DFT results

Compound  Space group  Case  Theory  Remark  Result  experiment
monoclinic CdHg5Se2Te4  Cm, no. 8  external pressure of 1 GPa  HSE06  -  atomic volume 32.6 Å³ per atom  -
tetragonal NbCu2Pt  P4/mmm, no. 123  -  LAK  -  DOS within ~0.2 eV of EF 1.015 states/eV per atom; average Fermi velocity 3.687 10⁵ m/s  -
orthorhombic Mg2CdSc6Zn3  Cmmm, no. 65  -  HSE06  -  E_f -0.27 eV atom⁻¹  -
tetragonal MnSe  I-4m2, no. 119  -  MGGAC  -  highest spin magnetic moment among all atomic sites 4.449 μB  -
tetragonal CdSn4S5  I4, no. 79  -  r2SCAN  -  atomic volume 24.9 Å³ per atom  -
orthorhombic LaGaTe2  Pmc2_1, no. 26  -  LDA  -  effective mass of electrons 0.59 m₀  -
rhombohedral ScZn3InO6  R3m, no. 160  external pressure of 8 GPa  evGW0@r2SCAN  -  calculated electronic band gap 3.53 eV  -
tetragonal Li2O  P4_2/mnm, no. 136  -1.2% (110) biaxial strain  LDA  -  relative permittivity εr (electronic contribution, averaged over directions) 3.030; orientationally averaged refractive index in the long-wavelength limit 1.741  unstrained Li2O (Fm-3m): electronic permittivity = 2.68 (infrared reflectivity), refractive index = 1.644 (at 589.3 nm, 293 K)
In2GaAlSb4  P-4m2  -  PET-OMAD-S (machine-learned potential)  -  atomic volume 31.6 Å³ per atom  -
3R-MoS2  -  [1-100] axis strained uniaxially by +2%  LDA  -  E_strained − E_unstrained 4.646 meV atom⁻¹; longitudinal stress in uniaxial tension (+) or compression (−) 4.388 GPa  -
monoclinic Y2CuAgSe4  Cm, no. 8  -  PBEsol  -  effective mass of electrons 0.70 m₀  -
NbRhGe  F-43m  -  MACE-MPA-0 (machine-learned potential)  -  B0 198 GPa  -
tetragonal AuGaS2  I-42d, no. 122  -  optB88-vdW  -  calculated electronic band gap 0.00 eV  -
hexagonal Ca2Cu2AsSb  P-6m2, no. 187  -  r2SCAN  -  atomic volume 21.6 Å³ per atom  -
trigonal RbZnLuBr6  P312, no. 149  -  r2SCAN+D3(BJ)+SOC  -  E_f -1.87 eV atom⁻¹  -
ZrNbAlC  P63mc  -  PBEsol+DMFT  -  largest long-lived d-shell local moment in the paramagnetic state 0.032 μB; highest instantaneous on-site magnetic moment of the d electrons 1.690 μB; quasiparticle mass enhancement 1.036  -
orthorhombic BaYAgS2Se  Cmcm, no. 63  -  r2SCAN  -  frequency of the lowest Γ-point optical mode (negative values denote imaginary frequencies) 35.46 1/cm  -
CaFe2O4-type SrIn2O4  -  -  PBEsol  -  E_f -2.05 eV atom⁻¹  -
trigonal VTiSiC3  P3m1, no. 156  -  HSE06  -  atomic volume 11.4 Å³ per atom  -
HfZr2C3  P3m1  +1.6% biaxial strain in the (0001) plane  LDA (VWN)  -  calculated electronic band gap 0.38 eV  -
rhombohedral BiPSe3  R3m, no. 160  external pressure of 3 GPa  LDA  -  atomic volume 22.1 Å³ per atom  -
Nb3V3C5N  P4/mmm  -  HSE06  -  E_f -0.61 eV atom⁻¹  -
orthorhombic CaIn2Te4  Cccm, no. 66  -  LDA  -  calculated direct band gap 1.068 eV  -
hexagonal NbNiAs  P-62m, no. 189  -  PBEsol  -  c33 253.9 GPa; c44 96.30 GPa; Hill-averaged Poisson ratio 0.336; polycrystalline P-wave velocity 5.835 km s⁻¹; S-wave velocity of the polycrystalline material 2.900 km s⁻¹; θD from the mean sound velocity 402.8 K  -
rhombohedral AuCrSe2  R3m, no. 160  -  mTASK  -  total magnetic moment per atom 0.75 μB/atom  -
hexagonal TiTa3N4  P-6m2, no. 187  in the unit cell of TiMo3N4  LDA  -  DOS within ~0.2 eV of EF 0.424 states/eV per atom  -
rhombohedral NaKO  R3m, no. 160  -  PBEsol+D3(BJ)  doubtful: it includes the strain energy of another functional's geometry  E_f -1.21 eV atom⁻¹  -
trigonal B3P2Sb  P3m1, no. 156  -  HSE06  -  atomic volume 13.6 Å³ per atom  -
triclinic Rb2Sb2STe3  P1, no. 1  -  AK13  -  relative permittivity εr (electronic contribution, averaged over directions) 5.357; orientationally averaged refractive index in the long-wavelength limit 2.314  -
orthorhombic Ru4NiPdAl4  Amm2, no. 38  -  PBEsol  -  largest Al–ligand distance in the first coordination shell 2.564 angstrom  -
cubic LaFeF6  Fm-3m, no. 225  +0.8% (110) biaxial strain  HSE06  -  total magnetic moment per atom 0.62 μB/atom  -
tetragonal Na2BaSrBi2  P-4m2, no. 115  -  HISS  -  c13 13.17 GPa; c33 41.51 GPa; c44 9.02 GPa; Hill-averaged Poisson ratio 0.289; polycrystalline P-wave velocity 2.839 km s⁻¹; S-wave velocity of the polycrystalline material 1.546 km s⁻¹  -